Simulation summary

compound, space group, system, theory, calculated band gap Eg [eV], expt.
cubic RbF, #225, -, GW (G0W0@PBE), 9.26, band gap 10.3 eV
Cd2Hg2ZnTe5, R3m, "+1.5% biaxial strain in the (0001) plane, other dimensions held", GGA-PBE, 0.00, -
rhombohedral YAlO3, #167, "(0001) biaxial strain, ε = +3%", HSE06@PBE, 6.43, -
trigonal CaMgTe2, #156, -, GGA-PBEsol, 2.26, -
rhombohedral In3Ga2P2As3, #160, "(0001) biaxial strain, ε = +0.5%", HSE06, 0.64, -
hexagonal InBiS2, #187, -, HSE06, 0.00, -
cubic GeSiO4, #216, -, HSE06@PBE, 6.03, -
H2CdO2, P-3m1, "-2.4% biaxial strain in the (0001) plane, other dimensions held", GW (G0W0@PBE), 3.41, "H2CdO2 (P-3m1): band gap 4.45 eV (nanostructure, 40 nm, optical absorption)"
tetragonal AlSc2N3, #139, -, GGA-PBE, 0.29, -
CsBiF6, R-3, +1% biaxial strain in the (0001) plane, HSE06@PBE, 5.07, -
BN, Fmm2, -, GW (G0W0@PBE), 4.96, "BN (hexagonal, P63/mmc): band gap 6.4 eV (approximate)"
tetragonal HfZrGeSiO8, #82, -, HSE06@PBE, 6.23, -